First-principles data

1. FO$_2$RbSe in #7: HSE06 calculated least direct gap 3.81 eV
2. GeO$_8$Zr$_3$ in #121: HSE06 calculated least direct gap 5.92 eV
3. H$_4$KNa$_3$ in #166: HSE06 calculated least direct gap 4.71 eV
4. PbSbO2Br in Cmcm: HSE06 calculated least direct gap 2.78 eV [experiment: PbSbO2Br (alloy, I4/mmm): band gap = 2.67 eV (UV/Vis diffuse reflectance)]
5. SnIBr in Pnma: HSE06 calculated least direct gap 2.98 eV
6. BiCl$_5$Hg$_2$ in #26: HSE06 calculated least direct gap 3.36 eV
7. AlBiO$_6$W in #143: HSE06 calculated least direct gap 3.52 eV
8. LiN$_4$PSiZn in #7: HSE06 calculated least direct gap 6.29 eV
9. Li$_2$Mg$_2$O$_3$ in #164: HSE06 calculated least direct gap 6.11 eV, density 3.00 g/cm³, energy above competing phases 192 meV/atom
10. Hf$_2$N$_2$O in #71: HSE06 calculated least direct gap 1.88 eV
11. BeGeN2 in Pmc21: HSE06 calculated least direct gap 4.81 eV [experiment: band gap = 4.9 eV (powder, diffuse reflectance)]
12. LiBePdBr5 in P21/m: HSE06 calculated least direct gap 2.28 eV